Crystal; Space group; System; experimental value; Functional; Remark; Result
VCo3; P63/mmc; +3% biaxial strain in the (0001) plane, other dimensions held; -; PBEsol; -; theoretical bandgap energy 0.0 eV
Sr4Te3S; Pm-3m; +1% uniaxial strain along [001]; -; PBEsol; -; "⟨ε_∞⟩ 5.910; long-wavelength refractive index n_∞ averaged over polarisation directions 2.431"
tetragonal Ba2Zr2N5; P4/mmm; in the Ba2Zr2O5 lattice; -; SCAN; -; electronic DOS in a window of about ±0.2 eV centered on the Fermi energy 0.801 states/eV per atom
rhombohedral MnCr2GeS6; R3; R3 configuration, 100% heteroatomic pairs; -; HSE06; -; max. atomic spin moment m_s 4.448 Bohr magnetons
Ba2LaSbO6; Fm-3m; -; -; LC-ωPBE; -; theoretical bandgap energy 11.4 eV
monoclinic Cu5Ge; C2/m; -; -; PBEsol; -; electronic DOS in a window of about ±0.2 eV centered on the Fermi energy 0.299 states/eV per atom
CrAsS4; C2/m; started as C2/m (form 2); -; rVV10; -; net magnetization 0.3 μB per atom
Nb; -; under uniaxial strain of -3% in the [001] direction, other dimensions fixed; -; GFN1-xTB (tight binding); -; "E(ε) − E(0) 6.328 meV atom⁻¹; applied uniaxial stress (σ > 0 for tension) -4.629 GPa"
tetragonal AuAg4; I4/mmm; -; -; PBEsol; -; formation enthalpy 0.0 eV atom⁻¹
cubic GaP; Pa-3; -; GaP (F-43m): smallest direct gap 2.9 eV; r2SCAN; -; theoretical min. direct gap 0.535 eV
Ta7Co; I4/mmm; -; -; HSE06; -; net magnetization 0.1 μB per atom
Ta2TiSi3C6; P3m1; +2% biaxial strain in the (11-20) plane; -; HLE17; -; theoretical bandgap energy 0.0 eV
hexagonal Zr2Te; P6_3/mmc; -; -; r2SCAN; -; "electronic DOS in a window of about ±0.2 eV centered on the Fermi energy 0.439 states/eV per atom; Voigt–Reuss–Hill shear modulus 54.71 GPa; VRH Young's modulus 138.0 GPa; single-crystal elastic constant C11 139.5 GPa; single-crystal elastic constant C12 56.79 GPa; single-crystal elastic constant C13 70.22 GPa"
ScGe2SbTe5; P3m1; at 1 GPa; -; rev-vdW-DF2; -; hole effective mass (harmonic mean over directions) 0.095 mₑ
NiAs-type BaO; P6_3/mmc; -; BaO (Fm-3m): band gap 3.95 eV; HSE06; -; theoretical bandgap energy 3.8 eV
cubic LiO2; Pa-3; at a pressure of 10 GPa; LiO2 (Fm-3m) at ambient pressure: volume 8.59 Å³/atom (diffraction); PET-MAD-S 1.6 (machine-learned potential); -; mean atomic volume 8 Å³ per atom
rhombohedral La2Pt; R-3m; -; -; vdW-DF3-opt1; -; formation enthalpy -0.7 eV atom⁻¹
hexagonal GdCuO2; P6_3/mmc; -; -; HSE06; -; theoretical bandgap energy 3.8 eV
tetragonal Cu2FeSnS4; I-42m; -; -; WC; not the ground state; "electronic DOS in a window of about ±0.2 eV centered on the Fermi energy 0.392 states/eV per atom; spin polarization around the Fermi energy -47.85 %; max. atomic spin moment m_s 2.844 Bohr magnetons"
ε-TiO; -; biaxially strained by +0.75% in the (0001) plane; -; LDA; doubtful: the average over energy may be far from the value at the Fermi level itself, and can even change the other way; electronic DOS in a window of about ±0.2 eV centered on the Fermi energy 0.168 states/eV per atom
NaRuS2; P-3m1; -; -; HSE06; -; wavenumber of the lowest-lying optical phonon at the Brillouin zone centre (negative if imaginary) -171.4 cm^-1
monoclinic Co2Pt5Ni3; C2/m; biaxially strained by +0.8% in the (001) plane; -; r²SCAN-L; -; "electronic DOS in a window of about ±0.2 eV centered on the Fermi energy 1.057 states/eV per atom; spin polarization around the Fermi energy -58.86 %; max. atomic spin moment m_s 1.967 Bohr magnetons"
monoclinic LiCrS2; C2/m; at a pressure of 1.5 GPa; LiCrS2 (P-3m1) at ambient pressure: ordered moment 2.26 μB (for Cr, powder neutron diffraction); AM05; -; max. atomic spin moment m_s 2.637 Bohr magnetons
Sr3GeS; Pm-3m; -; -; BEEF-vdW; -; wavenumber of the lowest-lying optical phonon at the Brillouin zone centre (negative if imaginary) -37.27 cm^-1